First-principles data

[PBE+D3] In3GaSbAs3 (Pm), -0.75% biaxial strain in the (001) plane: atomic volume = 29.0 Å³ per atom
[r²SCAN] LaPd2Ge2 (I4/mmm), at 8 GPa: density of states N(E) averaged over approximately EF ± 0.2 eV = 0.484 states/eV per atom
[GGA-PBE] InAlN2 (P3m1), +1% biaxial strain in the (11-20) plane: atomic volume = 13.5 Å³ per atom
[GGA-PBE] Co2HfGa2 (I4/mmm): density of states N(E) averaged over approximately EF ± 0.2 eV = 0.520 states/eV per atom
[GGA-PBEsol] CoRu2 (Fm-3m), on the lattice of CoCu2: average nearest-neighbour interatomic distance = 2.352 angstrom, mean distance d_avg of the 4 nearest atoms from the Ru site = 2.352 angstrom
[GGA-PBE] HgZnSeTe (R3m), -2% uniaxial strain along [0001]: length of lattice vector a = 4.428 angstrom, lattice parameter c = 21.03 angstrom, calculated density = 6.591 g/cm^3, average nearest-neighbour interatomic distance = 2.578 angstrom, smallest first-neighbour distance of mercury = 2.714 angstrom, longest Hg bond length in the first coordination shell = 2.826 angstrom
[PBE+U] CuNiO4, 2D slab, +3% biaxial strain in its plane: IP = 7.90 eV
[DFT-LDA] In5GaAs6 (P-4m2), at 1.5 GPa: atomic volume = 25.8 Å³ per atom
[HSE] CdHgSeTe (P3m1), -1% uniaxial strain along [0001]: calculated smallest direct gap = 0.281 eV
[HSE] tetragonal YOCl (P4/nmm): calculated band gap Eg = 6.55 eV
[DFT-LDA] rock-salt magnesium sulfide (Fm-3m), -1.5% uniaxial strain along [001], other dimensions held: calculated band gap Eg = 2.54 eV
[GGA-PBEsol] Sr2HfFeO6 (Fm-3m), +0.8% biaxial strain in the (001) plane: magnetization M = 0.20 μ_B/atom
[PBE0] GeSiN2O (Cc): calculated band gap Eg = 5.89 eV
[MACE-MPA-0+D3(BJ) (machine-learned potential)] Ba2ZrSnO6 (P4/mmm): bulk modulus K = 144 GPa
[SevenNet-l3i5 (machine-learned potential)] GaAl2N3 (P-3m1), +1.2% biaxial strain in the (0001) plane: energy difference ΔE with respect to the unstrained lattice = 4.967 meV per atom, avg. in-plane stress (+ = tension) = 7.248 GPa
[GLLB-SC] ZrGeO4 (I41/a): calculated smallest direct gap = 6.941 eV
[GGA-PBEsol] LaYAl2O6 (Imm2), +3.6% shear strain between [001] and [100]: average nearest-neighbour interatomic distance = 1.977 angstrom, smallest first-neighbour distance of lanthanum = 2.342 angstrom, longest La bond length in the first coordination shell = 2.981 angstrom
[GGA-PBE] GeSn5O6 (Cm): calculated density = 5.767 g/cm^3, average nearest-neighbour interatomic distance = 2.190 angstrom, length of lattice vector a = 11.36 angstrom, b-axis lattice constant = 5.412 angstrom, lattice parameter c = 7.364 angstrom, conventional unit-cell parameter β = 104.2 °
[GGA-PBE] Pd2GeSi (P4mm), +0.75% shear strain between [110] and [001]: density of states N(E) averaged over approximately EF ± 0.2 eV = 0.252 states/eV per atom, mean Fermi velocity ⟨vF⟩ = 7.343 10⁵ m/s, energy difference ΔE with respect to the unstrained lattice = 0.165 meV per atom, τ_shear = 0.459 GPa
[TPSS] NbTaC2 (R3m): density of states N(E) averaged over approximately EF ± 0.2 eV = 0.415 states/eV per atom, mean Fermi velocity ⟨vF⟩ = 5.534 10⁵ m/s
[GGA-PBEsol] BaPbP (P-6m2): bulk modulus K = 40 GPa
[r²SCAN] YSc2N3 (P-3m1): bulk modulus K = 195 GPa
[HSE] 2H-AuAlO2 (P63/mmc): calculated band gap Eg = 1.73 eV
[r²SCAN] Sb2GaAs3 (Imm2), on the lattice of In2GaAs3: density of states N(E) averaged over approximately EF ± 0.2 eV = 0.495 states/eV per atom
[HSE06@PBE] IrNbS (Pmn21), on the lattice of IrSbS (remark: doubtful): calculated smallest direct gap = 1.223 eV
[WC] manganese telluride (MnTe) (P63/mmc): density of states N(E) averaged over approximately EF ± 0.2 eV = 1.138 states/eV per atom, mean Fermi velocity ⟨vF⟩ = 2.409 10⁵ m/s, spin polarization near the Fermi level = -38.22 %, highest spin moment of any atom = 1.903 μ_B [lab value: MnTe (NiAs type, P63/mmc): ordered moment = 5 μB (for Mn)]
[MACE-MPA-0 (machine-learned potential)] SiGe (Pmma), -2.4% biaxial strain in the (100) plane (remark: without LO-TO splitting): maximum zone-center phonon frequency (no LO-TO splitting) = 435 cm-1 [lab value: Si0.5Ge0.5 (diamond-type random alloy, Fd-3m): highest zone-centre phonon = 490 cm⁻¹ (film, 300 K, Raman scattering)]
[GGA-PBEsol] WAlN2 (P3m1), -1.5% biaxial strain in the (0001) plane: density of states N(E) averaged over approximately EF ± 0.2 eV = 0.658 states/eV per atom, mean Fermi velocity ⟨vF⟩ = 2.447 10⁵ m/s
[r²SCAN] Pb2HfTiO6 (I4mm), +2% biaxial strain in the (100) plane (remark: doubtful): energy difference ΔE with respect to the unstrained lattice = 7.056 meV per atom
[DFT-LDA] 4H-Cu (P63/mmc), +1% uniaxial strain along [11-20]: softest optical mode frequency at q = 0 (negative if unstable) = 83.58 cm-1
[r²SCAN] Ga2LuAlO6 (R3): mh* (harmonic average over directions) = 2.154 mₑ
[rev-vdW-DF2] arsenic trichloride (AsCl3) (P212121): mh* (harmonic average over directions) = 3.245 mₑ